Calculated properties

Task: estimate the PET-OMat-S (machine-learned potential) result for Hf3TiCu2 [Amm2].
Answer: volume per atom 17.9 Å³ per atom

Task: estimate the r2SCAN+rVV10 result for α-TiCl3 (on the lattice of CrCl3).
Answer: density of states N(E) averaged over approximately EF ± 0.2 eV 0.688 states/eV per atom, spin polarization around the Fermi energy 100 % and largest local spin magnetic moment μ_spin 0.863 μ_B

Q: What does r2SCAN0 give for GaRhNbLi [No. 216]?
A: The calculated smallest direct gap is 2.332 eV.

Task: estimate the PET-OMat-S (machine-learned potential) result for MnPt7 [I4/mmm] (+0.5% uniaxial strain along [110]).
Answer: volume per atom 15.4 Å³ per atom

Q: What does PET-OMAD-S (machine-learned potential) give for InAl5P2As4 [No. 156] (+2% uniaxial strain along [1-100], other dimensions held)?
A: The strain energy per atom is 3.433 meV per atom and the tension-positive uniaxial stress is 2.377 GPa.

Task: estimate the DFT-r2SCAN result for FeSi [Pm-3m] (+1.5% biaxial strain in the (111) plane, other dimensions held).
Answer: calculated Eg 0.00 eV
Experiment gives unstrained FeSi (B20 cubic chiral, P213) a band gap of 0.06 eV (single crystal, electrical resistivity).

Task: estimate the PBE0@PBE result for hexagonal Ge2Bi2Te5 [P-3m1] (-0.8% biaxial strain in the (0001) plane).
Answer: calculated smallest direct gap 1.623 eV

Task: estimate the AM05 result for ZnCuAgY3Cd3 [No. 174].
Answer: density of states N(E) averaged over approximately EF ± 0.2 eV 0.754 states/eV per atom

Task: estimate the DFT-r2SCAN result for Bi2SnZn [No. 59] (-2% uniaxial strain along [001]).
Answer: a-axis lattice constant 3.462 angstrom, lattice parameter b 6.096 angstrom, cell length c 10.38 angstrom, crystallographic density Dx 9.126 g/cm3, average nearest-neighbour interatomic distance 2.982 angstrom and distance from zinc to the closest atom in its first coordination shell 2.946 angstrom

Task: estimate the LAK result for Li9NTe3 [Pm-3m].
Answer: strong-absorption edge at α = 10 × 10⁴ cm⁻¹ 4.207 eV, R(589 nm) 16.72 %, index of refraction at 589 nm 2.383, absorption index k at 589 nm 0.000, index of refraction at 193 nm 2.057 and absorption index k at 193 nm 2.259

Task: estimate the DFT-HSE06 result for Tl3Pu [No. 221] (+3% biaxial strain in the (111) plane).
Answer: density of states N(E) averaged over approximately EF ± 0.4 eV 0.638 states/eV per atom, largest local spin magnetic moment μ_spin 5.544 μ_B, strain energy per atom -91.62 meV per atom and average in-plane stress (tensile positive) 1.475 GPa

Task: estimate the TASK result for RbLiPtF6 [P312] (remark: doubtful).
Answer: effective mass of electrons 8.92 m_e

Task: estimate the DFT-PBEsol result for Ti4WCo [Cmmm].
Answer: bulk modulus B 153 GPa

Task: estimate the PET-OMAD-S (machine-learned potential) result for AgBiS [P1] (at 8 GPa).
Answer: volume per atom 19.8 Å³ per atom

Task: estimate the DFT-HSE06 result for La2NTeF [No. 12] (on the lattice of La2NSeF).
Answer: calculated smallest direct gap 2.542 eV

Q: What does LAK give for Al7GaSb2As6 [No. 6]?
A: The direction-averaged hole mass mh (harmonic mean) is 0.255 m_e.

Q: What does DFT-PBEsol give for InAgSr [No. 189]?
A: The bulk modulus B is 45 GPa.

Q: What does PET-OMat-S (machine-learned potential) give for Re5Ta4Ti [No. 123]?
A: The volume per atom is 16.2 Å³ per atom.

Q: What does PET-OMat-S (machine-learned potential) give for Fe2TaB4 [No. 71]?
A: The softest optical mode frequency at q = 0 (negative if unstable) is 173.0 cm-1.

Q: What does GAM give for CuNi3Ir3 [No. 8] (remark: doubtful: it includes the strain energy of another functional's geometry)?
A: The E_form is 0.12 eV atom⁻¹.

Q: What does DFT (LDA) give for Zn2Cd2MgO5 [No. 8]?
A: The direction-averaged hole mass mh (harmonic mean) is 0.267 m_e.

Q: What does DFT-r2SCAN give for HgSrAs [No. 187] (remark: doubtful: the cell is unstable against strain in DFT)?
A: The elastic modulus C11 is 33.23 GPa, the elastic modulus C12 is 91.96 GPa, the elastic modulus C13 is 19.04 GPa, the elastic modulus C33 is 66.44 GPa and the elastic modulus C44 is 20.96 GPa.

Q: What does rVV10 give for C5H10N2NiO8 [No. 2] (at 2 GPa)?
A: The softest optical mode frequency at q = 0 (negative if unstable) is 56.75 cm-1.

Q: What does DFT-PBEsol give for CdZnSiO4 [P2/m]?
A: The calculated Eg is 1.42 eV.

Task: estimate the TPSS result for TiMo2Hf2O10 [No. 160].
Answer: largest local spin magnetic moment μ_spin 1.777 μ_B

Task: estimate the DFT-HSE06 result for Sn3Ge2 [Cm] (+3.6% shear strain between [100] and [010]).
Answer: density of states N(E) averaged over approximately EF ± 0.2 eV 0.371 states/eV per atom

Q: What does DFT (LDA) give for NiFe2 [No. 164] (-3% biaxial strain in the (11-20) plane, other dimensions held)?
A: The magnetization M is 1.38 μB/atom.

Task: estimate the MACE-MPA-0 (machine-learned potential) result for Sc2Rh4CdAl [P4/mmm].
Answer: G_VRH 65.98 GPa, Hill-averaged Young's modulus 173.1 GPa, elastic modulus C11 253.4 GPa, elastic modulus C12 84.66 GPa, elastic modulus C13 127.6 GPa and elastic modulus C33 195.1 GPa

Task: estimate the DFT (LDA) result for KYNb2O6 [I-42m].
Answer: density of states N(E) averaged over approximately EF ± 0.2 eV 0.382 states/eV per atom

Task: estimate the DFT-PBEsol result for BiNiNb2 [No. 11].
Answer: volume per atom 17.9 Å³ per atom

Task: estimate the DFT-PBEsol result for ZnAgSb [P63mc].
Answer: volume per atom 21.2 Å³ per atom

Task: estimate the DFT-HSE06 result for TiMnSb2 [No. 164] (on the lattice of MnHfSb2).
Answer: elastic modulus C13 28.12 GPa, elastic modulus C33 82.01 GPa, elastic modulus C44 43.29 GPa, largest local spin magnetic moment μ_spin 4.496 μ_B, Poisson's ratio νH in the Hill approximation 0.209 and aggregate compressional wave velocity VP 3.952 km/s